Calculated properties

Formula & Symmetry & System & Functional & Atomic volume [Å^3/atom] & experiment \\
\hline
AlN & - & +0.8% uniaxial deformation along [0001] & PBE & 11 & unstrained AlN (P63mc): volume 10.43 Å³/atom (diffraction) \\
trigonal Hg$_{6}$S$_{5}$Se & P3m1 & - & Stillinger-Weber (force field) & 26 & - \\
In2Ga3P5 & R3m & -0.75% biaxial strain in the (0001) plane & PBEsol & 22 & - \\
rhombohedral SnSb$_{2}$O$_{6}$ & R3 & R3-type order, 35% pairs of dissimilar atoms & PBEsol & 16 & - \\